orthorhombic ZnNiSc2Si2 [Pmm2]
functional: r²SCAN
near-Fermi-level density of states (DOS, window half-width ≈ 0.2 eV): 0.481 states/eV per atom
ħω_p (directional average): 4.613 eV
ρ × λ (directional average): 12.43 10⁻¹⁶ Ω m²

trigonal AlLiSe2 [P-3m1]
functional: B1WC
calculated Eg (direct): 3.469 eV
measured: AlLiSe2 (Pna21): band gap 3.6 eV (powder, optical band gap)

tetragonal In2SeI4 [I4/mmm]
functional: HSE06
calculated electronic band gap: 1.36 eV

rhombohedral SiBiSe3 [R-3]
functional: optB88-vdW
calculated Eg (direct): 0.741 eV

SrGa2SiN4 [I-42m]
functional: PBEsol
θD^el: 537.9 K

hexagonal NaRbS [P-6m2]
functional: SCAN+rVV10
CBM effective mass: 0.31 m0

orthorhombic AgZnAu4Cd2Ba2 [C222]
functional: HSE06
mean atomic volume: 25.2 Å3/atom

trigonal Sn2ZrS3Se3 [P3m1]
functional: PET-OMAD-S+D3(BJ) (machine-learned potential)
remark: without LO-TO splitting
highest phonon wavenumber at q = 0 (without LO–TO splitting): 333 1/cm

KInCl3 [R3], +1% biaxial strain in the (0001) plane, other dimensions held
functional: HSEsol
calculated electronic band gap: 3.06 eV

cubic NbMo [Fd-3m]
functional: PBEsol
G_VRH: 78.78 GPa
Hill-averaged Young's modulus: 212.5 GPa
elastic constant C11: 398.9 GPa
elastic constant C12: 152.4 GPa
elastic constant C44: 57.92 GPa
νH: 0.349

trigonal Ba2NH [P-3m1]
functional: PBEsol
remark: without LO-TO splitting
highest phonon wavenumber at q = 0 (without LO–TO splitting): 686 1/cm

tetragonal Al2Mn [P4/mmm]
functional: LDA
total magnetic moment per atom: 0.30 Bohr magnetons per atom

monoclinic Hg2MgCl6 [C2/m]
functional: rVV10
bulk modulus B: 24 GPa

MgCu4Zn2Ga [P4/mmm]
functional: PBEsol
mean atomic volume: 13.0 Å3/atom

tetragonal Zn4BeS5 [I-4m2]
functional: PBEsol
bulk modulus B: 82 GPa

hexagonal ZnTe [P6_422], +1.5% uniaxial strain along [0001]
functional: r²SCAN
remark: without LO-TO splitting
highest phonon wavenumber at q = 0 (without LO–TO splitting): 185 1/cm
measured: unstrained ZnTe (F-43m): highest zone-centre phonon 176.8 cm⁻¹ (inelastic neutron scattering at room temperature)

MnP-type VS
functional: PBEsol
calculated electronic band gap: 0.00 eV

Rh2CdZn3 [Cmmm]
functional: SevenNet-l3i5 (machine-learned potential)
remark: doubtful: it relaxed to a cell whose proportions differ from the given one's by over 8%; without LO-TO splitting
highest phonon wavenumber at q = 0 (without LO–TO splitting): 229 1/cm

monoclinic GaSeI [P2_1/m]
functional: LDA
calculated electronic band gap: 0.63 eV

BaSiF6 [R-3m], +2% uniaxial strain along [0001]
functional: r²SCAN
remark: without LO-TO splitting
highest phonon wavenumber at q = 0 (without LO–TO splitting): 712 1/cm

TaMo4 [I4/m]
functional: EAM (force field)
remark: without LO-TO splitting
highest phonon wavenumber at q = 0 (without LO–TO splitting): 253 1/cm

tetragonal Ga4Cu2Fe [I4/mmm], on the lattice of FeCu2Al4
functional: LDA
total magnetic moment per atom: 0.10 Bohr magnetons per atom

orthorhombic NiV5 [Cmmm]
functional: SevenNet-0 (machine-learned potential)
E_f: -0.08 eV per atom

Cd5S4Se [Cm], +1.5% uniaxial strain along [010]
functional: PET-OMat-S (machine-learned potential)
strain energy: 0.941 meV per atom
uniaxial stress σ (positive in tension): 0.723 GPa

trigonal V2NbHfN4 [P3m1]
functional: r²SCAN
remark: doubtful: the average over energy may be far from the value at the Fermi level itself, and can even change the other way
near-Fermi-level density of states (DOS, window half-width ≈ 0.2 eV): 0.268 states/eV per atom

monoclinic WMgSe4 [P2/c]
functional: LAK
remark: doubtful: it includes the strain energy of another functional's geometry
E_f: -0.45 eV per atom

orthorhombic K4SiGeP4 [I222]
functional: AM05
mean atomic volume: 27.8 Å3/atom

orthorhombic Cu3Ni [Pmmm]
functional: PBEsol
mean atomic volume: 11.0 Å3/atom

M'-TaGdO4, +4.5% shear strain between [010] and [100]
functional: OFR2
total magnetic moment per atom: 1.17 Bohr magnetons per atom
measured: unstrained TaGdO4 (C2/c): saturation moment per atom 1.147 μB (powder, saturating magnetisation at 2 K and 9 T)

trigonal Mo2Ru3Nb4 [P-3m1]
functional: MACE-MPA-0 (machine-learned potential)
bulk modulus B: 255 GPa

hexagonal Ga3Ru2Y [P6/mmm]
functional: PBEsol
ρ(300 K): 52.9 μΩ-cm

tetragonal Cu2Si [P4/nmm]
functional: PBEsol
mean atomic volume: 12.5 Å3/atom